Computed values

formula; symmetry; case; experiment; theory; remark; result
monoclinic Ag3In2GaO6; #12; -; -; r2SCAN; -; atomic volume 14 Å³ per atom
monoclinic SbSeCl; #12; +2% isotropic strain within the (100) plane; -; HSE06+D3; -; atomic volume 29 Å³ per atom
monoclinic Ag2Au2SnPbO4; #5; +0.5% isotropic strain within the (001) plane; -; r2SCAN; -; "a-axis lattice constant 8.431 angstrom; lattice constant b 9.149 angstrom; c 6.059 angstrom; density 9.508 g/cm³; average nearest-neighbor distance ⟨d_NN⟩ 2.096 angstrom; minimum distance from O to its nearest neighbors 2.041 angstrom"
cubic TiAuGa; #216; -2.4% isotropic strain within the (001) plane; -; HSE06; -; calculated smallest direct gap 1.176 eV
cubic Sc6TaSbO2; #225; -; -; HSE12s; -; "density of states N(E) averaged over approximately E_F ± 0.2 eV 1.054 states/eV per atom; G_VRH 37.13 GPa; Hill Young's modulus E_H 100.1 GPa; single-crystal elastic constant C11 145.1 GPa; single-crystal elastic constant C12 92.24 GPa; single-crystal elastic constant C44 46.63 GPa"
rhombohedral NaMoCl6; #148; -; -; PBEsol; -; ΔE_f -1.1 eV/atom
MgScCu2; Fm-3m; +2% biaxial strain in the (111) plane; -; HSE06; -; atomic volume 17 Å³ per atom
BaOsO3; Pm-3m; -; -; HSE06; -; atomic volume 13 Å³ per atom
MgYPt2; Fm-3m; -; -; PBEsol; -; lowest zone-center optical phonon frequency (negative if imaginary) 70.68 cm^-1
Hf3NbCN3; Pmmm; -; -; MACE-MPA-0 (machine-learned potential); -; ΔE_f -1.5 eV/atom
tetragonal BaN2; #139; -; BaN2 (C2/c): volume 18.37 Å³/atom (295 K, diffraction); PBEsol; -; atomic volume 18 Å³ per atom
tetragonal ordered Ga0.2Al0.8As0.8Sb0.2; #119; -; -; r2SCAN; without LO-TO splitting; highest optical phonon frequency at Γ 382 cm^-1
rhombohedral ordered In0.2Ga0.6Al0.2N; #160; -; -; r2SCAN; -; directionally averaged hole effective mass (harmonic mean) 0.570 m₀
AgInSn2; P4/mmm; +4.5% shear strain between [100] and [001]; -; HSE06; -; calculated energy band gap 0.0 eV
tetragonal Tl2CdSnTe4; #121; -; -; HSE06; doubtful: it includes the strain energy of another functional's geometry; ΔE_f -0.3 eV/atom
CdI2-type NiO2; -; +2.4% shear deformation between [1-100] and [0001]; -; PBEsol+DMFT; -; "largest local d moment surviving at long times in the paramagnet 0.000 μB; maximum short-time (τ = 0) d-shell moment 1.191 μB"